Simulation summary

Crystal & Space group & System & observed & Functional & Remark & Result \\
\hline
Pb$_3$CdSe$_4$ & C2/m & biaxial ε$_∥$ = -1.5%, (100) plane & - & DFT-PBEsol & - & directional harmonic mean hole mass ⟨1/m$_h$*⟩⁻¹ 0.177 m0; energy difference ΔE with respect to the unstrained lattice 2.836 meV/atom; ⟨σ$_∥$⟩ (tension positive) -1.099 GPa \\
HfZr2C3 & I4/mmm & - & - & MACE-MPA-0 (machine-learned potential) & - & formation energy from the elements -0.9 eV atom⁻¹ \\
Sr$_2$InPS$_6$ & Pmm2 & - & - & DFT-PBE & - & DOS within ~0.2 eV of E$_F$ 0.020 states/eV per atom \\
In$_6$Ga$_2$Te$_7$S & Amm2 & -2% uniaxial deformation along [100] & - & DFT (r2SCAN) & - & maximum first-shell S–neighbour separation r$_{max}$ 2.492 Å; avg. transverse strain ε$_T$ 0.590 % \\
PbCuO$_2$ & P4/mmm & - & - & DFT (r2SCAN) & - & DOS within ~0.2 eV of E$_F$ 0.268 states/eV per atom; Fermi-surface average of v$_F$ 5.438 10⁵ m/s \\
Y2Sc2GaN5 & R3m & on the lattice of Y2Sc2InN5 & - & DFT-PBEsol & - & directional harmonic mean hole mass ⟨1/m$_h$*⟩⁻¹ 0.620 m0 \\
Ga3P2As & I-4m2 & - & - & DFT-PBE & - & theoretical density 4.401 g/cm3; mean distance to the closest neighbouring atom 2.408 Å; unit-cell edge length a 3.951 Å; c lattice constant 16.73 Å; ⟨d$_{NN}$⟩ (Ga site, 4-fold coordination) 2.418 Å \\
MgNb$_2$O$_6$ & P4$_2$/mnm & - & MgNb2O6 (Pbcn): formation enthalpy -2576 kJ/mol, or -2.966 eV/atom (powder, DSC heat of reaction of MgO with Nb2O5) & DFT-PBE & doubtful: it includes the strain energy of another functional's geometry & formation energy from the elements -2.6 eV atom⁻¹ \\
MnCo & P4/mmm & biaxially strained by -3% in the (110) plane, cell otherwise fixed & - & LDA (VWN) & doubtful: it includes the strain energy of another functional's geometry & energy difference ΔE with respect to the unstrained lattice 5.045 meV/atom \\
fcc Hf & - & - & - & DFT (LDA) & - & DOS at E$_F$ 1.429 states/eV per atom; Fermi-surface average of v$_F$ 4.891 10⁵ m/s \\
Cd2TiSnO6 & R3 & - & - & hybrid DFT (HSE06) & - & theoretical minimum direct band gap 3.941 eV \\
In$_2$AlSb$_3$ & C222$_1$ & - & - & DFT (r2SCAN) & - & G$_{Hill}$ 25.61 GPa; aggregate Young's modulus Y (VRH) 65.13 GPa; Hill-averaged Poisson ratio 0.271; Vickers hardness (empirical model) 3.867 GPa; polycrystalline P-wave velocity 3.963 km s⁻¹ \\
Mg$_2$Cu$_3$O$_5$ & Imm2 & - & - & SevenNet-0 (machine-learned potential) & - & G$_{Hill}$ 18.40 GPa; aggregate Young's modulus Y (VRH) 51.06 GPa; Hill-averaged Poisson ratio 0.388; polycrystalline P-wave velocity 4.567 km s⁻¹; shear sound speed (polycrystalline) 1.958 km s⁻¹; Debye temperature from elastic constants 295.8 K \\
NiCu$_7$ & Fm$\bar{3}$m & - & - & GFN1-xTB (tight binding) & - & V/N 14 Å^3/atom \\
Al$_3$P$_2$As & I$\bar{4}$m2 & - & - & DFT (r2SCAN) & - & lowest zone-centre optic mode frequency (negative when imaginary) 116.4 1/cm \\
Hf$_4$C$_3$N & R$\bar{3}$m & biaxial ε$_∥$ = +1%, (0001) plane & - & PET-OMAD-S (machine-learned potential) & - & V/N 12 Å^3/atom \\
NbSiO4 & P2 & - & - & DFT-PBEsol & - & formation energy from the elements -2.5 eV atom⁻¹ \\
Cr$_3$TaCN$_3$ & P3m1 & -1.6% uniaxial deformation along [0001] & - & DFT-PBEsol & - & V/N 9 Å^3/atom \\
GeBi2In2Se7 & P-3m1 & - & - & DFT (LDA) & - & V/N 25 Å^3/atom \\
Rb$_2$MoO$_4$ & C2/m & +2% uniaxial deformation along [100] & unstrained Rb2MoO4 (C2/m): volume 20.24 Å³/atom (diffraction) & MACE-MPA-0 (machine-learned potential) & - & V/N 22 Å^3/atom \\
Re$_2$RuB$_2$ & P4/mbm & - & - & DFT-PBEsol & - & V/N 11 Å^3/atom \\
Ba$_2$TiPbO$_6$ & Amm2 & - & - & MACE-MPA-0+D3(BJ) (machine-learned potential) & - & K$_0$ 96 GPa \\
Mg$_3$PAs & Cmme & biaxial ε$_∥$ = -2%, (100) plane & - & HSE06@PBE & - & theoretical band gap 1.4 eV \\
Ta$_5$NbC$_2$N$_4$ & Cm & - & - & DFT-PBE & - & formation energy from the elements -0.9 eV atom⁻¹ \\
In$_3$AlN$_2$P$_2$ & Cmm2 & - & - & DFT-PBE & - & theoretical band gap 0.0 eV \\
IrPt$_3$Si$_4$ & Pm & - & - & DFT (r2SCAN) & - & V/N 15 Å^3/atom \\
Mo$_3$GeSi$_5$ & Cm & - & - & DFT-PBE & - & theoretical density 6.674 g/cm3; mean distance to the closest neighbouring atom 2.608 Å; unit-cell edge length a 8.567 Å; b lattice parameter 3.235 Å; c lattice constant 9.714 Å; lattice angle β of the conventional cell 112.2 deg \\
α-Al2O3 & R-3c & - & - & DFT-PBEsol & doubtful & directional harmonic mean hole mass ⟨1/m$_h$*⟩⁻¹ 1.220 m0 \\
InSe & - & 2D slab & - & PW91 & - & CBM effective mass 0.18 m0 \\
NaFeO$_2$ & C2/m & -1% uniaxial deformation along [001] & unstrained NaFeO2 (Pna21): volume 13.60 Å³/atom (diffraction) & DFT-PBEsol & - & V/N 10 Å^3/atom \\
VO$_2$ & Fm$\bar{3}$m & - & - & AM05 & - & DOS within ~0.2 eV of E$_F$ 0.651 states/eV per atom; Fermi-surface average of v$_F$ 1.487 10⁵ m/s; spin polarization near E$_F$ 100 %; highest spin magnetic moment among all atomic sites 1.119 μ_B \\
WNbC & P3m1 & - & - & DFT-PBEsol & - & theoretical band gap 0.0 eV \\